First-principles data

chalcopyrite AgGaS$_2$, gallium-site tungsten (WGa), substitution level 1/10 by LDA => calculated widest gap near the Fermi level 1.015 eV, calculated gap between filled and empty levels 0.000 eV; vs measured: undoped AgGaS2 (chalcopyrite, I-42d): band gap = 2.7 eV (298 K)
beta-Y2Si2O7 (space group C2/m), Te substituting for Si, 1 in 6 by BLYP => calculated widest gap near the Fermi level 3.536 eV, calculated gap between filled and empty levels 3.536 eV
Cu1 N2 P1 (space group I-42d, no. 122), copper-site indium (InCu), substitution level 1/8 by r2SCANh => calculated widest gap near the Fermi level 1.256 eV, calculated gap between filled and empty levels 0.681 eV
rhombohedral perovskite LaAlO$_3$, lanthanum-site scandium (ScLa), substitution level 1/8 by N12 => calculated widest gap near the Fermi level 3.686 eV, calculated gap between filled and empty levels 3.686 eV; vs measured: undoped LaAlO3 (R-3c): band gap = 5.6 eV (single crystal, optical measurement)
ordered Na$_{0.75}$Li$_{0.25}$I (space group Cmmm, no. 65) by r2SCAN => calculated widest gap near the Fermi level 4.542 eV, calculated gap between filled and empty levels 4.542 eV
B3 Ca4 Lu1 O10 (space group Cm, no. 8), boron-site aluminum (AlB) (site 2 of 2), substitution level 1/6 by PBEsol => calculated widest gap near the Fermi level 4.160 eV, calculated gap between filled and empty levels 4.160 eV
C3 Lu2 N6 (space group R-3c, no. 167) by r2SCAN+rVV10 => calculated widest gap near the Fermi level 4.462 eV, calculated gap between filled and empty levels 4.462 eV
Eu1 Mo1 O4 (space group C2/c, no. 15) by HSE06 => calculated widest gap near the Fermi level 1.551 eV, calculated gap between filled and empty levels 1.551 eV, largest spin moment on one atom 6.866 μB
ordered AlAs$_{0.8}$Sb$_{0.2}$ (space group Imm2, no. 44) by HSE06 => calculated widest gap near the Fermi level 1.525 eV, calculated gap between filled and empty levels 1.525 eV
orthorhombic BeSiN$_2$ (space group Pna2$_1$, no. 33), neutral missing nitrogen atom (VN) (site 2 of 2), 32-atom simulation cell by mBJ => calculated widest gap near the Fermi level 3.059 eV, calculated gap between filled and empty levels 1.334 eV
delafossite CuGaO$_2$ (space group R-3m, no. 166) by HSEsol => calculated widest gap near the Fermi level 2.536 eV, calculated gap between filled and empty levels 2.536 eV; vs measured: band gap = 2.55 eV (powder, optical absorption)
Sr3V2O8 (space group R-3m), Pb substituting for Sr (10-fold site), 1 in 6 by r2SCAN => calculated widest gap near the Fermi level 3.962 eV, calculated gap between filled and empty levels 3.962 eV; vs measured: undoped Sr3V2O8 (rhombohedral, R-3m): optical gap = 3.85 eV (fundamental absorption boundary, optical absorption)
Au1 Ba2 Cl1 O2 (space group R-3m, no. 166), neutral missing oxygen atom (VO), 42-atom simulation cell by LDA => calculated widest gap near the Fermi level 1.782 eV, calculated gap between filled and empty levels 1.782 eV
Cl6 Li1 Rb2 Ti1 (space group P-3m1, no. 164) by HSE06 (remark: doubtful) => calculated widest gap near the Fermi level 2.565 eV
Al2 Mg3 Se6 (space group R3, no. 146) by HSE06 => calculated widest gap near the Fermi level 3.145 eV, calculated gap between filled and empty levels 3.145 eV
Ba3 Ni1 O4 (space group R-3c, no. 167) by MN15 => calculated widest gap near the Fermi level 5.237 eV, calculated gap between filled and empty levels 5.237 eV, largest spin moment on one atom 1.472 μB